## SrCaAuSb (space group F-43m, No. 216), at the lattice parameters of SrCaAuBi
hybrid DFT (HSE06) results
average nearest-neighbor distance: 3.380 Å
average nearest-neighbor distance at the 8-coordinate Sb site: 3.380 Å

## SrAgO2 (space group P4/mmm, No. 123)
DFT-PBEsol results
wavenumber of the lowest-lying optical phonon at the Brillouin zone centre (negative if imaginary): 91.81 cm^-1

## WMoRu2 (space group P4/mmm, No. 123)
SCAN results
formation energy from the elements: 0.08 eV atom⁻¹

## 1T-vanadium disulfide
DFT (LDA) results
density of states within about 0.2 eV of the Fermi energy: 0.652 states/eV per atom
average Fermi velocity: 3.583 10⁵ m/s
largest local magnetic moment (spin contribution): 0.000 Bohr magnetons

## zirconium monogermanide (space group P6_3/mmc, No. 194)
HISS+SOC results
density of states within about 0.2 eV of the Fermi energy: 0.110 states/eV per atom

## HgTl2ClF (space group I-4m2, No. 119)
PET-MAD-S 1.6 (machine-learned potential) results
remark: doubtful: the cell and its end members may not have kept one structure
mixing energy relative to HgTl2F2 and HgTl2Cl2 in the I4/mmm structure: 100.8 meV atom⁻¹

## BaAu2Si (space group Pmmn, No. 59)
DFT (r2SCAN) results
computed bandgap energy: 0.00 eV

## CaPd2Al (space group Pmmn)
N12 results
remark: doubtful
density of states within about 0.2 eV of the Fermi energy: 0.380 states/eV per atom

## MgYAuAg (space group F-43m, No. 216)
DFT (LDA) results
average volume per atom: 19.4 A^3/atom

## D022 VNi3, (001) plane strained biaxially by +0.75%
PET-OMAD-S (machine-learned potential) results
average volume per atom: 10.8 A^3/atom
observed: unstrained VNi3 (I4/mmm): volume 11.31 Å³/atom (diffraction)

## LaRuSi (space group P4/nmm)
DFT (r2SCAN) results
average volume per atom: 21.6 A^3/atom
observed: volume 20.92 Å³/atom (diffraction)

## Pd8Al (space group I4/mmm, No. 139)
PET-MAD-S 1.6 (machine-learned potential) results
bulk modulus B: 171 GPa

## VMoN (space group Imma, No. 74)
DFT (r2SCAN) results
density of states within about 0.2 eV of the Fermi energy: 0.457 states/eV per atom
polarization-averaged intraband plasma energy: 3.374 eV
direction-averaged ρλ: 16.57 10⁻¹⁶ Ω m²

## PbZn3TeS3 (space group Pm, No. 6)
DFT (r2SCAN) results
electron band mass: 0.38 m_0

## W4Nb3Mo (space group Cm, No. 8)
DFT-PBEsol results
bulk modulus B: 263 GPa

## YMn2O6 (space group P-31m)
BLYP results
remark: doubtful: it includes the strain energy of another functional's geometry
formation energy from the elements: -2.35 eV atom⁻¹

## zinc-blende manganese telluride
optB88-vdW+SOC results
net magnetization: 2.46 μ_B/atom

## BaRuSb (space group P4/nmm)
WC results
density of states within about 0.2 eV of the Fermi energy: 0.786 states/eV per atom

## bismuth arsenate (space group Pbcn, No. 60)
DFT (r2SCAN) results
remark: doubtful
direction-averaged hole mass mh (harmonic mean): 0.901 m_0

## YTaN2O (space group Pmc2_1, No. 26)
DFT-PBEsol results
wavenumber of the lowest-lying optical phonon at the Brillouin zone centre (negative if imaginary): 88.81 cm^-1
direction-averaged optical dielectric constant: 8.882
static refractive index n(0) averaged over directions: 2.980

## Y2Se2Te (space group Immm, No. 71)
rSCAN results
remark: doubtful: it includes the strain energy of another functional's geometry
formation energy from the elements: -2.03 eV atom⁻¹

## Ba2CrNbS4O2 (space group I4/mmm)
MS1 results
remark: not the ground state; doubtful: the cell and its end members may not have kept one structure
mixing energy relative to Ba2CrNbO6 and Ba2CrNbS6 in the Fm-3m structure: 35.22 meV atom⁻¹

## calcium fluoride (space group Fm-3m, No. 225), [001]–[110] shear strain: +1.12%
vdW-DF results
computed bandgap energy: 7.08 eV
observed: unstrained CaF2 (Fm-3m): band gap 12.2 eV

## Mg3CdTe4 (space group P-43m, No. 215), -1.5% strain applied along the [111] axis
PET-MAD-S 1.6 (machine-learned potential) results
elastic strain energy: 1.043 meV atom⁻¹
σ_uniaxial (tensile > 0): -0.671 GPa

## MgLa2GaN (space group P4/mmm, No. 123)
optPBE-vdW results
average volume per atom: 23.0 A^3/atom

## SrPdCd4 (space group P-6m2)
PET-OMat-S (machine-learned potential) results
formation energy from the elements: -0.34 eV atom⁻¹

## Ti2PdAl3 (space group R-3m, No. 166), at the lattice parameters of Zr2PdAl3
DFT (r2SCAN) results
density of states within about 0.2 eV of the Fermi energy: 0.497 states/eV per atom
spin polarization near the Fermi level: -13.37 %
largest local magnetic moment (spin contribution): 1.106 Bohr magnetons

## TiSi2C3 (space group P3m1, No. 156), P = 5 GPa
GW (G0W0@PBEsol) results
computed bandgap energy: 1.73 eV

## Ti2Zr2N3 (space group C2/m, No. 12)
hybrid DFT (HSE06) results
density of states within about 0.2 eV of the Fermi energy: 0.282 states/eV per atom

## RbRhTe2 (space group R-3m, No. 166)
DFT (r2SCAN) results
remark: without LO-TO splitting
top zone-centre optical mode: 193 cm^-1

## vanadium ditelluride (space group P-6m2, No. 187)
hybrid DFT (HSE06) results
computed bandgap energy: 0.53 eV

## Hf2Rh2AsP (space group P-4m2)
SevenNet-0 (machine-learned potential) results
bulk modulus B: 155 GPa